First-principles data

Crystal & Symmetry & Case & measured & Method & Computed E_gap [eV] \\
\hline
ferroelectric LiNbO3 & R3c & -3% biaxial strain in the (0001) plane & unstrained LiNbO3 (R3c): band gap 4.0 eV (approximate value) & HSE06@PBE & 5.47 \\
Mg2Zn4SSe5 & P3m1 & -0.8% biaxial strain in the (0001) plane & - & HSE06@PBE & 2.46 \\
monoclinic YGaAl4N6 & Cm & biaxially strained by +1.5% in the (100) plane & - & PBE & 2.62 \\
InGa4P5 & I-4 & - & - & PBEsol0 & 2.93 \\
tetragonal Sr2CeWS6 & P4/mmm & - & - & rSCAN & 0.00 \\
monoclinic GaScN2 & Cm & - & - & PBE & 2.30 \\
Cs5Sr2As3 & I4/mmm & -0.75% biaxial strain in the (100) plane & - & PBE & 0.15 \\
rhombohedral MoNiSi4 & R-3m & at a pressure of 2 GPa & - & rVV10 & 0.00 \\
HfSSe & - & two-dimensional crystal & - & HSE06 & 1.42 \\
tetragonal MgZnO2 & I-42d & biaxially strained by +1% in the (100) plane & MgZnO2 (alloy, P63mc): band gap 4.5 eV (film) & HSE06@PBE & 3.76 \\
tetragonal AlPS4 & P-42c & biaxially strained by +2% in the (001) plane & - & HSE06@PBE & 3.54 \\
rhombohedral LaYAl2O6 & R32 & - & - & LDA & 4.57 \\
beta-Si3N4 & P6_3/m & at a pressure of 8 GPa & Si3N4 (amorphous) at ambient pressure: band gap 5.0 eV (stoichiometric) & PBEsol & 4.27 \\
trigonal Ba2ZrTiSe6 & P-3m1 & - & - & PBEsol & 0.00 \\
orthorhombic NbWMo2Se8 & Pmm2 & +3% (010) biaxial strain, out-of-plane dimension fixed & - & GFN1-xTB (tight binding) & 0.00 \\
Sc2Ga2AlN5 & R3m & - & - & PBEsol & 0.67 \\